Crystal; Symmetry; System; Method; Remark; Result; measured
Ni₂Cu₄SnSb₇; Pm, No. 6; -; TPSS; -; calculated energy gap 0.00 eV; -
PdCoNiAuIn₆; Pm, No. 6; (001)-plane biaxial strain: +1.5%; TM; -; density of states N(E) averaged over approximately E_F ± 0.2 eV 0.359 states/eV per atom; -
hexagonal zinc telluride; P6₃mc, No. 186; uniaxial strain ε = +2% along [112̄0]; PET-OMAD-S+D3(BJ) (machine-learned potential); -; "elastic strain energy 2.004 meV per atom; σ (uniaxial, tension positive) 1.210 GPa"; -
ordered Ta₀.₅Nb₀.₅C; P3̄m1, No. 164; 8 GPa; rSCAN; doubtful; density of states N(E) averaged over approximately E_F ± 0.2 eV 0.451 states/eV per atom; -
Fe3Al2Ge; P-3m1; on the lattice of Fe3Al2Si; r2SCAN-L; -; net magnetic moment μ 0.16 μ_B/atom; -
LaCuO2; P63/mmc; -; AM05; -; V/N 17.8 Å^3/atom; LaCuO2 (R-3m): volume = 18.10 Å³/atom (diffraction)
ordered Rb₀.₅Na₂.₅As; P3m1, No. 156; -; MACE-MPA-0 (machine-learned potential); -; E_form -0.37 eV atom⁻¹; -
Cd2SnSSe2; P-3m1; -; AM05; -; V/N 22.9 Å^3/atom; -
Co₃AuSn₂; P3̄m1, No. 164; ↑↓↑↓ spin stacking of (112̄0) planes; r2SCAN meta-GGA; -; net magnetic moment μ 0.00 μ_B/atom; -
HfNiGa₂; Cmcm, No. 63; -; DFT (PBEsol); -; frequency of the lowest Γ-point optical mode (negative values denote imaginary frequencies) 92.23 cm^-1; -
SiHBr₃; P6₃, No. 173; 4 GPa; rVV10; without LO-TO splitting; ω_max(Γ) 2294 cm^-1; -
BaSrAgBi; F4̄3m, No. 216; (111)-plane biaxial strain: +2%; DFT (PBEsol); -; "elastic strain energy 4.777 meV per atom; direction-averaged in-plane stress σ_ip (positive for tension) 1.186 GPa"; -
Cs₂Ca₂AsSb; P4mm, No. 99; -; DFT (PBEsol); -; CBM effective mass 0.22 m_e; -
Pt₃Ni₅; R3m, No. 160; ferromagnetic; DFT-LDA; -; "density of states N(E) averaged over approximately E_F ± 0.4 eV 1.595 states/eV per atom; spin polarization P close to the Fermi level -52.20 %; largest on-site spin moment 0.742 Bohr magnetons"; -
HfZr2Ag; P4/mmm; -; DFT (PBEsol); -; V/N 20.6 Å^3/atom; -
TaIrP; Pnma; -; AM05; -; density of states N(E) averaged over approximately E_F ± 0.4 eV 0.648 states/eV per atom; -
Pb₄Sn₂Se₅Te; P3m1, No. 156; under +1.2% shear between [11̄00] and [112̄0]; HISS; -; calculated E_g (direct) 0.421 eV; -
Zr₂Zn₃Al₃; Pmmm, No. 47; (100)-plane biaxial strain: +0.75%; DFT (PBEsol); -; V/N 16.5 Å^3/atom; -
AsSeI; P1̄, No. 2; cell parameters taken from AsSI; rVV10; -; "average nearest-neighbor distance 2.707 angstrom; mean Se-site bond distance (CN = 2) 2.586 angstrom"; -
ordered Mg₀.₂₅Zn₀.₇₅Pt; I4/mmm, No. 139; -; PET-OMAD-S (machine-learned potential); without LO-TO splitting; ω_max(Γ) 315 cm^-1; -
Hf₂PtSi₂; C2/m, No. 12; -; DFT-LDA; -; density of states N(E) averaged over approximately E_F ± 0.2 eV 0.452 states/eV per atom; -
C5H8O3S2; P21/c; at 2 GPa; r2SCAN+D3(BJ); -; calculated energy gap 3.09 eV; -
CsO₂Cl; Cmcm, No. 63; -; HSE06 hybrid DFT; doubtful; CBM effective mass 0.77 m_e; -
BaCo₃Cu₂; P6/mmm, No. 191; -; DFT (PBEsol); -; E_form 0.30 eV atom⁻¹; -
VCrPt₆; P4/mmm, No. 123; (001)-plane biaxial strain: +1.5%; MACE-MPA-0 (machine-learned potential); -; "elastic strain energy 6.680 meV per atom; direction-averaged in-plane stress σ_ip (positive for tension) 4.505 GPa"; -
SrPbSCl₂; P2/m, No. 10; cell parameters taken from SrCaSCl₂; TASK; -; harmonic mean of the directional hole effective masses 1.439 m_e; -
LiZrPt₂; P4/mmm, No. 123; cell parameters taken from LiNbPt₂; TM; -; calculated energy gap 0.00 eV; -
Cs₂SnPbSe₆; P1, No. 1; (001)-plane biaxial strain: +2%; HSE06 hybrid DFT; doubtful: it relaxed to a cell whose proportions differ from the given one's by over 8%; "calculated E_g (direct) 1.526 eV; harmonic mean of the directional hole effective masses 2.031 m_e; elastic strain energy 1.934 meV per atom; direction-averaged in-plane stress σ_ip (positive for tension) 0.409 GPa"; -
ordered Al₀.₅In₀.₅S; R3m, No. 160; -; r2SCAN meta-GGA; -; V/N 20.1 Å^3/atom; -
Zr₂NbReS₈; Imm2, No. 44; uniaxial strain ε = -1.5% along [001]; r2SCAN+D3(BJ); -; V/N 20.1 Å^3/atom; -
Li₂PbSnS₂Se₂; P2, No. 3; (001)-plane biaxial strain: +1.5%; r2SCAN meta-GGA; -; calculated E_g (direct) 2.375 eV; -
Co₂Pt₂PdNi; P4mm, No. 99; (001)-plane biaxial strain: +0.75%; EAM (force field); -; "elastic strain energy 0.656 meV per atom; direction-averaged in-plane stress σ_ip (positive for tension) 1.085 GPa"; -